First-principles data

formula & space group & case & experimental value & method & result \\
\hline
alpha-lithium metaaluminate & - & Zn_Li defect, 1 in 16 & - & LDA & lattice constant a 2.793 Å; lattice parameter c 14.22 Å; average bond length at the dopant site (6 nearest neighbors) 2.189 Å; relative variation of the volume per atom 2.914 % \\
Mg2HgZn2Te5 & Cm & Ag_Mg defect (site 2 of 2), 1 in 6 & - & PBE & lattice constant a 7.815 Å; b lattice parameter 4.518 Å; lattice parameter c 18.74 Å; average bond length at the dopant site (4 nearest neighbors) 2.766 Å; relative variation of the volume per atom -0.578 % \\
ordered CdS0.5Te0.5 & P-4m2 & - & - & PBEsol & lattice constant a 4.365 Å; lattice parameter c 6.139 Å; mass per unit volume 5.457 g/cm^3; mean nearest-neighbour (NN) spacing 2.620 Å; average distance from Te to its 4 nearest neighbors 2.777 Å \\
HfNbO4 & P-4m2 & Ta_Hf defect, 1 in 4 & - & PBEsol & lattice constant a 3.539 Å; lattice parameter c 5.075 Å; average bond length at the dopant site (4 nearest neighbors) 1.908 Å; relative variation of the volume per atom 0.573 % \\
B2 RhAl & Pm-3m & Ir substituting for Rh, 1 in 16 & - & PBE & lattice constant a 3.002 Å; average bond length at the dopant site (8 nearest neighbors) 2.603 Å; relative variation of the volume per atom 0.101 % \\
MnO2 & P42nm & N substituting for O, 1 in 24 & - & PBE & lattice constant a 4.438 Å; lattice parameter c 2.863 Å; average bond length at the dopant site (3 nearest neighbors) 1.858 Å; relative variation of the volume per atom 0.125 % \\
Sn2Si5Ge7 & Cm & Al_Si defect (site 3 of 3), 1 in 10 & - & r2SCAN & lattice constant a 7.002 Å; b lattice parameter 28.43 Å; lattice parameter c 4.030 Å; average bond length at the dopant site (4 nearest neighbors) 2.490 Å; relative variation of the volume per atom 0.704 % \\
tetragonal sodium niobium oxide & P4/mbm & - & a = 5.564, c = 3.943 Å (phase II, tetragonal, 873 K); NaNbO3 (natroniobite): density = 4.4 g/cm³ (natural mineral, specific gravity) & PBE & lattice constant a 5.528 Å; lattice parameter c 3.976 Å; mass per unit volume 4.481 g/cm^3; mean nearest-neighbour (NN) spacing 2.099 Å; average distance from Nb to its 6 nearest neighbors 1.989 Å \\
ordered Hf0.2Ti0.8Se2 & P-3m1 & - & - & PBE+D3(BJ) & lattice constant a 3.534 Å; lattice parameter c 29.41 Å \\
TaTiW2 & P2/m & Bi_W defect, 12.5% Bi & - & PBEsol & lattice constant a 2.803 Å; b lattice parameter 4.502 Å; lattice parameter c 5.339 Å; average bond length at the dopant site (14 nearest neighbors) 3.027 Å; relative variation of the volume per atom 3.227 % \\
ordered Ga0.5Al0.5Sb & P-4m2 & - & - & PBE & lattice constant a 4.394 Å; lattice parameter c 6.209 Å; mass per unit volume 4.712 g/cm^3; mean nearest-neighbour (NN) spacing 2.690 Å; average distance from Ga to its 4 nearest neighbors 2.691 Å \\
HfSnS4 & P2/m & - & - & PBE+D3(BJ) & lattice constant a 5.792 Å; b lattice parameter 3.624 Å; lattice parameter c 6.358 Å; mass per unit volume 5.295 g/cm^3; mean nearest-neighbour (NN) spacing 2.547 Å; β (conventional cell) 91.61 deg \\
In4Se3S & P3m1 & - & - & PBE+D3(BJ) & lattice constant a 3.996 Å; lattice parameter c 16.43 Å \\
HgZn2S3 & P63mc & In_Hg defect, 1 in 6 & - & PBE & lattice constant a 3.959 Å; lattice parameter c 19.80 Å; average bond length at the dopant site (4 nearest neighbors) 2.517 Å; relative variation of the volume per atom 0.879 % \\
B1 sodium fluoride & - & Zn_Na defect, 1 in 16 & - & PBEsol & lattice constant a 4.649 Å; average bond length at the dopant site (6 nearest neighbors) 2.353 Å; relative variation of the volume per atom 1.093 % \\
potassium pentafluoroaluminate (K2AlF5) & P4/mmm & - & a = 5.97, c = 3.7 Å (Cs2MnF5 structure type, tetragonal, powder) & PBEsol & lattice constant a 5.896 Å; lattice parameter c 3.718 Å \\